First-principles data

Q: What does DFT-PBEsol give for Cs2Mg2Au2Se3S (Cm, #8)?
A: The E_f is -0.98 eV per atom.

Task: estimate the DFT-r2SCAN result for Sc3Hf (Immm, #71).
Answer: DOS within ~0.4 eV of EF 1.504 states/eV per atom and highest zone-center phonon frequency of the computed cell 210.0 cm⁻¹

Q: What does rMS-RPBEl give for MgZnPbSnS4 (P2/m) (remark: doubtful: it includes the strain energy of another functional's geometry)?
A: The E_f is -0.55 eV per atom.

Task: estimate the B1WC result for NaBr3 (P-1).
Answer: computed energy gap 2.72 eV

Task: estimate the DFT-PBEsol result for CaInICl2 (Cmc21).
Answer: mean clamped-ion dielectric constant 4.404 and directionally averaged long-wavelength refractive index 2.099

Task: estimate the DFT-PBEsol result for WMoIrCo (Pmmm, #47).
Answer: frequency of the lowest Γ-point optical mode (negative values denote imaginary frequencies) 126.7 cm⁻¹

Task: estimate the mBEEF result for BeHg4Te5 (I-4, #82) (remark: doubtful: the gap is so narrow that the bands may be crossed or inverted).
Answer: computed energy gap 0.10 eV

Q: What does DFT-r2SCAN give for MgRuIrAl (F-43m, #216)?
A: The E_f is -0.50 eV per atom.

Task: estimate the DFT-HSE06 result for Ti2MnVPt4 (Cmmm).
Answer: atomic volume 15.0 Å³ per atom

Task: estimate the DSH result for AgAlSnTe4 (I-4, #82).
Answer: computed minimum direct band gap 1.807 eV

Task: estimate the LDA (VWN) result for montroydite (HgO) (Pnma) (+1% biaxial strain in the (001) plane).
Answer: computed minimum direct band gap 1.597 eV

Task: estimate the DFT-r2SCAN result for Li3Au (Fm-3m, #225).
Answer: a 6.256 angstrom, ρ 5.907 g/cm3 and mean nearest-neighbor separation 2.709 angstrom
When Li3Au (Fm-3m) is measured, a = 6.302 Å (diffraction).

Q: What does DFT-HSE06 give for SnCGeSi5 (Pmm2, #25)?
A: The frequency of the lowest Γ-point optical mode (negative values denote imaginary frequencies) is 72.90 cm⁻¹.

Task: estimate the DFT (LDA) result for NiAs-type MgTe (P63/mmc) (-1.5% biaxial strain in the (11-20) plane).
Answer: computed energy gap 0.66 eV
Experimentally, unstrained MgTe (F-43m) has a band gap of 3.67 eV (2 K).

Q: What does DFT-r2SCAN give for MoCu (Pmma, #51)?
A: The atomic volume is 13.6 Å³ per atom.

Task: estimate the SevenNet-l3i5 (machine-learned potential) result for hexagonal VSi2 (remark: without LO-TO splitting).
Answer: maximum zone-center phonon frequency (no LO-TO splitting) 397 cm⁻¹